Computed values

Q: What does optB88-vdW give for AlBNSb (Cm)?
A: The atomic volume is 16.1 Å3/atom.

Q: What does PBEsol give for La2O2Se (P-3m1) (+1% biaxial strain in the (10-10) plane, other dimensions held)?
A: The directionally averaged hole effective mass (harmonic mean) is 0.951 m_e, the strain energy is 2.629 meV atom⁻¹ and the ⟨σ∥⟩ (tension positive) is 2.211 GPa.

Q: What does r2SCAN give for Cu3Se2 (P-421m)?
A: The density of states within about 0.2 eV of the Fermi energy is 0.843 states/eV per atom.

Q: What does MACE-MPA-0 (machine-learned potential) give for CsLaO2 (P4mm) (remark: doubtful: it relaxed to a cell whose proportions differ from the given one's by over 8%)?
A: The atomic volume is 25.1 Å3/atom.

Task: estimate the PBEsol result for Y6ScInN8 (C2/m) (+4.5% uniaxial strain along [100]).
Answer: atomic volume 14.1 Å3/atom

Task: estimate the MEAM (force field) result for bcc Fe (Im-3m).
Answer: longitudinal wave speed cL in a polycrystal 6.051 km/s, polycrystalline shear wave velocity 3.316 km/s and Debye temperature from elastic wave velocities 484.2 K
In the lab, Fe (Im-3m) shows a longitudinal speed of sound of 5.95 km/s (polycrystal, 295 K), a transverse speed of sound of 3230 m/s (from measured elastic properties) and a Debye temperature of 470 K (compiled low-temperature limit).

Task: estimate the r2SCAN result for RuSi (F-43m).
Answer: E − E(P213) 926.0 meV atom⁻¹

Q: What does PBE0@PBE give for Cd3MgSe2Te2 (P3m1)?
A: The calculated Eg^dir is 1.823 eV.

Q: What does PBEsol give for ordered Si0.5Ge0.5 (P63/mmc)?
A: The crystal density is 4.758 g/cm3, the mean nearest-neighbour (NN) spacing is 2.606 Å, the unit-cell parameter a is 3.550 Å, the length of lattice vector c is 6.440 Å and the mean distance between the germanium site and the 6 closest atoms is 2.606 Å.

Task: estimate the PBE+D3(BJ) result for GaIn3Se3Te (P3m1) (+1% uniaxial strain along [0001]).
Answer: unit-cell parameter a 4.040 Å, length of lattice vector c 16.90 Å, crystal density 5.412 g/cm3, mean nearest-neighbour (NN) spacing 2.656 Å, smallest first-neighbour distance of gallium 2.625 Å and largest Ga–ligand distance in the first coordination shell 2.673 Å

Task: estimate the r2SCAN result for Al4F3N3 (C2) (-2% biaxial strain in the (001) plane).
Answer: directionally averaged hole effective mass (harmonic mean) 1.812 m_e, strain energy 9.710 meV atom⁻¹ and ⟨σ∥⟩ (tension positive) -8.013 GPa

Q: What does PBE give for ordered W0.75Mo0.25Se2 (Pmm2) (+3.6% uniaxial strain along [010])?
A: The calculated energy band gap is 1.04 eV.

Task: estimate the PBE result for RhRu (P3m1) (remark: doubtful: it includes the strain energy of another functional's geometry).
Answer: formation energy 0.02 eV per atom

Q: What does PET-OMat-S (machine-learned potential) give for ordered In0.5Ga0.5As (P3m1)?
A: The B0 is 49 GPa.

Task: estimate the SevenNet-0 (machine-learned potential) result for HfMo4NbRu2 (P4/mmm).
Answer: atomic volume 16.2 Å3/atom

Q: What does PBEsol give for Al2BiLaO6 (R32)?
A: The CBM effective mass is 0.32 m_e.

Task: estimate the WC result for norsethite BaC2MgO6 (R-3m) (remark: doubtful: it includes the strain energy of another functional's geometry).
Answer: formation energy -2.21 eV per atom
Experimentally, BaC2MgO6 (R-3m) has a formation enthalpy of -2351 kJ/mol (powder, 298.15 K, temperature dependence of the solubility product).

Task: estimate the PET-MAD-S 1.6 (machine-learned potential) result for HfNW (Cm) (remark: without LO-TO splitting).
Answer: top zone-centre optical mode 652 cm⁻¹

Q: What does PBEsol give for Al (Fm-3m)?
A: The B0 is 83 GPa.
When it is measured, the bulk modulus is 75 GPa (pure, soft).

Q: What does PBE give for ordered Ga0.5In1.5O3 (Cm) (+2.4% biaxial strain in the (001) plane)?
A: The atomic volume is 13.7 Å3/atom.

Q: What does Tersoff (force field) give for C3Si5 (P-43m) (+1.5% biaxial strain in the (001) plane)?
A: The lowest optical-branch frequency at the BZ center (negative for an imaginary mode) is 291.6 cm⁻¹.

Q: What does PBEsol give for ordered Zr0.5Ti0.5N (P-6m2)?
A: The unit-cell parameter a is 3.048 Å, the length of lattice vector c is 5.255 Å, the crystal density is 6.562 g/cm3, the mean nearest-neighbour (NN) spacing is 2.176 Å, the smallest first-neighbour distance of titanium is 2.156 Å and the largest Ti–ligand distance in the first coordination shell is 2.156 Å.

Q: What does RPBE give for tetragonal Si2Sr (+3% biaxial strain in the (110) plane)?
A: The atomic volume is 24.9 Å3/atom.
In the lab, unstrained Si2Sr (I41/amd) shows a volume of 22.63 Å³/atom (diffraction).

Q: What does HSE06@PBE give for a two-dimensional crystal of MoS2Te2W (+3% biaxial strain in its plane)?
A: The VBM depth below vacuum is 5.25 eV.